Computed values

When ZrS₂Br₂ in C2/m, monoclinic is calculated with HSE06 hybrid DFT, the calculated bandgap is 2.34 eV.
We ran r²SCAN+rVV10 on antifluorite potassium oxide in Fm3̄m, cubic and found that its net spin moment is 0.00 Bohr magnetons per atom.
We ran HSE06 hybrid DFT on MoCa₂SrO₆ in P2₁/c, monoclinic and found that its calculated bandgap is 3.69 eV.
When Ni₂ScP in Pnma, orthorhombic is calculated with DFT (PBE), the crystallographic density Dx is 6.05 g/cm3, the signed distance to the hull of all other phases (positive above) is 25 meV per atom, the crystal binding energy relative to isolated atoms is 5.18 eV per atom and the density of states at the Fermi level is 0.43 per eV per atom.
We ran r2SCAN meta-GGA on CdCaS₂ in P3m1, trigonal and found that its crystallographic density Dx is 3.64 g/cm3, its signed distance to the hull of all other phases (positive above) is 106 meV per atom and its crystal binding energy relative to isolated atoms is 3.79 eV per atom.
We ran r²SCAN+rVV10 on V₂O₅ (vanadium pentoxide) in Cc, monoclinic and found that its calculated lowest direct bandgap is 2.05 eV. In the lab, V2O5 (Pmmn) shows a smallest direct gap of 2.3 eV (powder, diffuse reflectance).
We ran r2SCAN meta-GGA on Bi₂CoHf₆ in P6̄2m, hexagonal and found that its crystallographic density Dx is 13.45 g/cm3, its signed distance to the hull of all other phases (positive above) is -19 meV per atom, its crystal binding energy relative to isolated atoms is 5.54 eV per atom and its density of states at the Fermi level is 0.55 per eV per atom.
When ZnNa₃H₅ in I4/mcm, tetragonal is calculated with r2SCAN meta-GGA, the net spin moment is 0.00 Bohr magnetons per atom.
We ran r2SCAN meta-GGA on Fe₂SbO₆ in Cm, monoclinic and found that its crystallographic density Dx is 5.82 g/cm3, its signed distance to the hull of all other phases (positive above) is 33 meV per atom and its crystal binding energy relative to isolated atoms is 4.72 eV per atom.
When Cu3P in P-3m1 is calculated with r2SCAN meta-GGA, the enthalpy of formation is -0.01 eV per atom. In experiments on Cu3P (P63cm), the formation enthalpy is -129 kJ/mol (298 K, relative to white phosphorus).
We ran a learned potential, which relaxed it where DFT didn't on Rb3CuSnO5 in C2/m and found that its relaxed volume (MLIP only) is 18.86 Å³/atom, its formation energy ΔEf predicted by a machine-learned interatomic potential (MLIP) for its own relaxed structure is -1.517 eV per atom and its energy above hull (E_hull) from relaxation with only a machine learning interatomic potential is 42 meV per atom.
We ran r2SCAN meta-GGA on ZnRhCe in Pnma, orthorhombic (remark: the magnetic order is undecided) and found that its largest atomic magnetic moment is 0.71 μB, its magnetization is 0.16 T, its magnitude of the spin polarization at the Fermi level is 57 % and its energy gain of the FM state over the most stable alternative spin configuration is 2 meV per magnetic atom.
We ran r²SCAN+rVV10 on Co₄Ta₇B₇Te₂ in Cm, monoclinic (remark: the magnetic order is undecided) and found that its net spin moment is 0.00 Bohr magnetons per atom.
When cubic Laves phase Pd₂Sr is calculated with r2SCAN meta-GGA, the bulk modulus K is 91 GPa.
We ran PBEsol+DMFT at 600 K with J = 0.45 eV and a fixed double counting, paramagnetic on PdNiCo₂ in P4/nmm, tetragonal (j: 0.45, double counting: fixed, kelvin: 600) and found that its energy gap from paramagnetic DMFT is 0.0 eV, its mass enhancement m*/m from DFT+DMFT is 2.0, its DMFT electronic specific heat coefficient per formula unit is 59.3 mJ/(mol K²), its maximum persistent local magnetic moment along one axis in the paramagnetic state (DMFT) is 0.7 μB and its largest instantaneous local magnetic moment along one axis from DMFT is 1.53 μB.
We ran r2SCAN meta-GGA on the (211) surface plane of TiCa₂O₄ in Fd3̄m, cubic and found that its surface energy γ is 0.99 J m-2.
When Cr₂LiO₄ in C2/m, monoclinic is calculated with r2SCAN meta-GGA (remark: the magnetic order is undecided), the net spin moment is 0.71 Bohr magnetons per atom.
When Ra2LaTaO6 in Fm-3m is calculated with HSE06 hybrid DFT, the calculated lowest direct bandgap is 5.04 eV, the crystallographic density Dx is 8.63 g/cm3 and the signed distance to the hull of all other phases (positive above) is -24 meV per atom.
When GeSi2O6 in C2 is calculated with r²SCAN0, the enthalpy of formation is -2.66 eV per atom.
We ran DFT (PBE) on Ta₄CeB₅ in Cmmm, orthorhombic and found that its mean atomic volume is 12.9 Å³/atom.
We ran r2SCAN meta-GGA on Sr₂NI (strontium nitride iodide) in R3̄m, rhombohedral and found that its crystallographic density Dx is 4.85 g/cm3 and its crystal binding energy relative to isolated atoms is 3.71 eV per atom.
We ran HSE06+D3 on Th2OsI2 in R-3m and found that its enthalpy of formation is -0.95 eV per atom.
When In₂RaTe₄ in I422, tetragonal is calculated with HSE06 hybrid DFT, the calculated lowest direct bandgap is 1.98 eV.
When Ca₂Ba₂P₂Te in R3̄m, rhombohedral is calculated with r²SCAN+rVV10, the enthalpy of formation is -1.57 eV per atom.